r2SCANh predicts that Na2AgAuS2 in C2/m has a static dielectric constant ε0 of 15.

r2SCANh predicts that Zn4Ta2O9 in P-3c1 has a static dielectric constant ε0 of 19.

r2SCANh gives HgZn4Si5As10 in C2 a static dielectric constant ε0 of 13.

r2SCAN0 gives Lu2ZrO5 in Cmc21 a static dielectric constant ε0 of 10.

r²SCAN predicts that LiBe2GaO4 in I-42m has a static dielectric constant ε0 of 7.

r2SCAN+U, with HSE06's ε∞ gives Ca3Fe7Si6O24 in C2 a static dielectric constant ε0 of 16.

r²SCAN gives Li4Al2Ti5Nb4O25 in Cmc21 a static dielectric constant ε0 of 23.

r²SCAN predicts that SrSnSe2 in R-3m has a static dielectric constant ε0 of 69.

HSEsol predicts that Ba3SrSc2Ta2O12 in Pn-3m has a static dielectric constant ε0 of 45.

r2SCANh gives Ca3WO6 in P21/c a static dielectric constant ε0 of 23. In the lab, it shows a static permittivity of 15.3 (polycrystal, microwave dielectric measurement).

HSEsol predicts that Cr4Ti5GeO18 in P-1 has a static dielectric constant ε0 of 25.

r2SCAN, with HSE06's ε∞ gives MnSiN2 in Pna21 a static dielectric constant ε0 of 10.

r2SCAN0 predicts that CsYO2 in P63/mmc has a static dielectric constant ε0 of 15.

HSE06+D3 predicts that CuScTe2 in I-42d has a static dielectric constant ε0 of 10.

r2SCAN, with HSE06's ε∞ predicts that CaMgMn2O4 in Cmmm has a static dielectric constant ε0 of 20.

r2SCAN+U gives W3TeO12 in P1 a static dielectric constant ε0 of 149.

HSEsol predicts that Al4SiTe4 in I-4 has a static dielectric constant ε0 of 10.

r2SCAN+rVV10 predicts that ordered MgTe0.75S0.25 in P3m1 has a static dielectric constant ε0 of 7.

r2SCAN+rVV10 gives LiInTe2 in Pmc21 a static dielectric constant ε0 of 9. Measurements on LiInTe2 (tetragonal, I-42d) find a static permittivity of 7.9.

r2SCANh predicts that NaReO4 in I41/a has a static dielectric constant ε0 of 7.

r2SCAN+rVV10 predicts that MgSn6Ge7Te14 in R3 has a static dielectric constant ε0 of 351.

r²SCAN predicts that Ca2ScNbO6 in R3 has a static dielectric constant ε0 of 27.

r2SCAN, with PBEsol+U's ε∞ gives YTiRuO6 in Pmn21 a static dielectric constant ε0 of 51.

PBEsol+U predicts that K5MnZrNbO5F6 in P4 has a static dielectric constant ε0 of 36.

r²SCAN gives LiAg2SbSeS3 in Pmn21 a static dielectric constant ε0 of 9.

r2SCANh predicts that In4Sn2RuSi2O9 in I4/mmm has a static dielectric constant ε0 of 22.

HSEsol gives AgAuI2 in Ibam a static dielectric constant ε0 of 6.

r2SCAN+U+rVV10, with HSE06's ε∞ predicts that Cu(BF4)F in P-1 has a static dielectric constant ε0 of 4.

r2SCANh predicts that ZnGeAsP in Cc has a static dielectric constant ε0 of 12.

r2SCANh predicts that Cd3Ga2Ti3O12 in P1 has a static dielectric constant ε0 of 48.

r²SCAN predicts that BiMgAlS4 in P4/nnc has a static dielectric constant ε0 of 26.

PBE0 gives RbSc2TaO6 in R-3 a static dielectric constant ε0 of 14.